ordered Sn0.5Ge0.5 in Fmmm, #69, +1.5% equibiaxial strain in (001) | PBE | mean atomic volume: 24.5 Å^3/atom
Bi3AlO6 in R3, +1.5% biaxial strain in the (0001) plane | PBE | mean atomic volume: 14.8 Å^3/atom
ordered Sn0.125Si0.875 in I-42m, #121, same cell size and shape as GeSi7 | PET-MAD-S 1.6 (machine-learned potential) | B_0: 103 GPa
BiSbSeTe2 in R3m, #160, P = 6 GPa | HSE06@PBE (remark: doubtful: the gap is so narrow that the bands may be crossed or inverted) | calculated energy gap: 0.05 eV
ordered Mg0.125Zn0.875O in C2/m, #12, -0.5% equibiaxial strain in (001) | PBEsol | longest Mg–neighbour distance in the first coordination sphere: 2.121 angstrom | strain perpendicular to the (001) plane: 0.515 %
IrCoMo6 in Pm-3, #200, -0.75% equibiaxial strain in (111) | PW91 | DOS within ~0.2 eV of E_F: 1.246 states/eV per atom | spin polarization ratio near the Fermi energy: -10.66 % | largest on-site spin moment: 1.093 Bohr magnetons
LaLuO3 (lanthanum lutetium oxide) in P3m1, #156 | HSE06 | calculated energy gap: 5.75 eV; vs observed: LaLuO3 (perovskite, Pnma): optical gap 5.6 eV
VMn2SbTe5, 2D sheet | MS2 (remark: doubtful) | work function: 5.20 eV
MoB in I41/amd, -3.6% biaxial strain in the (110) plane | r2SCAN | mean atomic volume: 9.8 Å^3/atom; vs observed: unstrained MoB (I41/amd): volume 10.23 Å³/atom (diffraction)
L12 Pt3Mn | r2SCAN+rVV10 | spin polarization ratio near the Fermi energy: 17.24 % | largest on-site spin moment: 4.041 Bohr magnetons; vs observed: ordered moment 3.6 μB (for Mn)
CsCl-type cesium hydride in Pm-3m, #221 | PBE | mean atomic volume: 28.7 Å^3/atom; vs observed: CsH (Fm-3m): volume 32.40 Å³/atom (diffraction)
In3Ni2 in P-3m1, #164, +2% biaxial (0001) strain at constant perpendicular cell length | PBE | lowest zone-centre optic mode frequency (negative when imaginary): 95.22 1/cm
BeAl in P-6m2 | r2SCAN | calculated energy gap: 0.00 eV
Al2NiLa in Cmmm, #65 | PBEsol (remark: without LO-TO splitting) | ω_max(Γ): 357 1/cm
ordered Cd0.5Hg0.5S in P-4m2, #115 | PBEsol | lowest zone-centre optic mode frequency (negative when imaginary): 34.13 1/cm
MoSSe in P-6m2, #187, -1% equibiaxial strain in (0001) | GFN1-xTB (tight binding) (remark: doubtful: it relaxed to a cell whose proportions differ from the given one's by over 8%) | mean atomic volume: 18.7 Å^3/atom
VNbO5 in Pmn21, #31, -2% [010] uniaxial strain | r2SCAN (remark: doubtful) | energy difference ΔE with respect to the unstrained lattice: 2.675 meV/atom
PbSi5Ge6 in P3m1, #156, -1.5% [0001] uniaxial strain | PET-OMAD-S (machine-learned potential) | mean atomic volume: 22.5 Å^3/atom
AgGaO2 (silver gallium oxide) in P4/mmm, #123 | PBE+D3(BJ) | heat of formation: -0.69 eV/atom
InB2Sb3 in Fmm2 | HSEsol | calculated energy gap: 0.00 eV
CoNiBr4, sheet, +2.25% biaxial strain in its plane | r2SCAN | total magnetic moment per atom: 0.83 Bohr magnetons per atom
NiPd2IrGe2 in P-4m2, #115, -1.2% [100] uniaxial strain | PBE | mean atomic volume: 15.0 Å^3/atom
GeSb2Te4 (GST124) in I-4m2, #119, P = 3 GPa | PBE | mean atomic volume: 30.5 Å^3/atom
ordered In0.75Ga0.25Se in P3m1, #156, +1% equibiaxial strain in (11-20) | MACE-MPA-0+D3(BJ) (machine-learned potential) | mean atomic volume: 29.4 Å^3/atom
V3Fe3Sn2 in P-6m2, +1.5% uniaxial strain along [0001] | PET-OMat-S (machine-learned potential) | mean atomic volume: 14.8 Å^3/atom
ordered In0.25Ga0.75N in P3m1, #156, +1% equibiaxial strain in (0001) | PBE | energy difference ΔE with respect to the unstrained lattice: 2.570 meV/atom | mean biaxial stress (tension positive): 3.158 GPa
ordered W0.5Mo0.5Te2, 2D sheet, biaxially strained in plane by +1.2% | HSE03 | calculated energy gap: 1.39 eV
GeSiCSn in P3m1, #156, -3% equibiaxial strain in (0001) | MACE-MPA-0 (machine-learned potential) | mean atomic volume: 18.0 Å^3/atom
lisitsynite (KBSi2O6), -3% [001] uniaxial strain | PBEsol | energy difference ΔE with respect to the unstrained lattice: 4.684 meV/atom | uniaxial stress (tension positive): -4.031 GPa
GaAlNAs in P3m1, +1% biaxial strain in the (0001) plane | PBEsol (remark: without LO-TO splitting) | ω_max(Γ): 657 1/cm
CoKO4 in I41/a, #88 | PBE | heat of formation: -0.71 eV/atom
ordered Hf0.5Zr0.5O2 in P-4m2, #115, +4.5% equibiaxial strain in (001) | PBEsol | lowest zone-centre optic mode frequency (negative when imaginary): -96.01 1/cm | average high-frequency dielectric constant: 5.461